Formula & Space group & Case & Functional & Remark & Calculated band gap [eV] & experiment \\
\hline
Sn3Br8 & P21/c & - & HSE06 hybrid DFT & - & 1.86 & - \\
Mg3SnSi2O8 & C2/m & +2% biaxial strain in the (100) plane & evGW0@PBEsol & - & 4.06 & - \\
cesium indium bismuth bromide (Cs$_{2}$InBiBr$_{6}$) & Fm$\bar{3}$m & (001)-plane biaxial strain: +2% & HSE06 hybrid DFT & - & 1.58 & - \\
calcium carbide (Ca$_{2}$C) & Fm$\bar{3}$m & - & HSE06 hybrid DFT & - & 0.85 & - \\
C$_{20}$H$_{18}$ & C2 & (001)-plane biaxial strain: +2.4% & HSE06+D3 & - & 3.97 & - \\
Al1 As2 Ga3 Sb2 & R3m & - & HSE06 hybrid DFT & - & 0.41 & - \\
RuPtPdCu & F-43m & - & HSE06 hybrid DFT & - & 0.00 & - \\
Pb2SeTe & Pmn21 & - & HSE06 hybrid DFT & - & 0.91 & PbSe0.5Te0.5 (alloy, Fm-3m): band gap 0.3 eV (300 K, optical gap) \\
MnNi$_{5}$Ga$_{6}$ intermetallic & Immm & +2% biaxial strain in (001), no Poisson relaxation & HSE06 hybrid DFT & not the ground state; doubtful: it relaxed to a cell whose proportions differ from the given one's by over 8% & 0.00 & - \\
Co$_{2}$Pt$_{2}$Rh$_{3}$ intermetallic & R3m & at the lattice parameters of Co$_{2}$Pt$_{2}$Cu$_{3}$ & r2SCAN meta-GGA & - & 0.00 & - \\
tantalum fluoride (TaF$_{5}$) & P4/n & - & DD-PBE0 & - & 9.90 & - \\
NbCo4Al3 & I4/mmm & -1% biaxial strain in the (001) plane & PBEsol+DMFT & - & 0.00 & - \\
magnesium cadmium tin sulfide (MgCd$_{2}$Sn$_{2}$S$_{5}$) & R$\bar{3}$m & - & PBE0-1/3 & - & 1.76 & - \\
GaAsO4 & P21/c & on the lattice of ScAsO4 & PBEsol0 & - & 2.43 & - \\
BaMn$_{2}$Al$_{2}$ intermetallic & I4/mmm & at the lattice parameters of BaMn$_{2}$Sn$_{2}$ & PBEsol+DMFT & - & 0.00 & - \\
TaW$_{3}$Cu$_{2}$ intermetallic & Cmmm & - & MVS & - & 0.00 & - \\
lead zinc telluride (PbZn$_{4}$Te$_{5}$) & R$\bar{3}$m & - & HSE06 hybrid DFT & - & 0.00 & - \\
In2Si2O7 & C2/m & -1% uniaxial strain along [001] & HSE06@PBE & - & 4.66 & - \\
CdMnSn & P4/nmm & - & r2SCAN+rVV10 & not the ground state & 0.00 & - \\
As4 Se5 & P2$_{1}$/m & at the lattice parameters of As$_{4}$S$_{5}$ & HSE12s & - & 1.89 & - \\
NiAu$_{7}$ intermetallic & I4/mmm & - & PBEsol+DMFT & - & 0.00 & - \\
S2 Se4 Ti2 W1 & P3m1 & - & r2SCAN meta-GGA & - & 0.00 & - \\
Co$_{7}$Ni$_{5}$ intermetallic & Pmm2 & +3% [001] uniaxial strain & HISS & - & 0.00 & - \\
LiTlTiF6 & P312 & +1.5% biaxial strain in the (0001) plane & DD-r2SCANH & - & 7.42 & - \\
BaCu2Ga2 & P4/nmm & - & DFT (PBEsol) & - & 0.00 & - \\
sodium lithium zinc telluride (NaLiZnTe$_{2}$) & P3m1 & (0001)-plane biaxial strain: +3% & HSE06 hybrid DFT & - & 1.58 & - \\
Co$_{3}$AgAl$_{4}$ intermetallic & P3m1 & at the lattice parameters of Co$_{3}$CuAl$_{4}$ & HSE06 hybrid DFT & - & 0.00 & - \\
Al1 As3 Ga5 N3 & P3m1 & (0001)-plane biaxial strain: +2.4% & DFT (PBEsol) & - & 0.00 & - \\
monteponite (CdO) & - & - & HSE06 hybrid DFT & - & 0.89 & band gap 0.84 eV (100 K, thermoreflectance) \\
F2 H18 N2 Pd1 Sn6 & C2/m & 1.5 GPa & r2SCAN+SOC & - & 2.15 & - \\
Nb2Au & I4/mcm & - & WC & - & 0.00 & - \\
tantalum niobium oxide (Ta$_{3}$NbO$_{10}$) & Cm & - & evGW@r2SCAN & - & 3.82 & - \\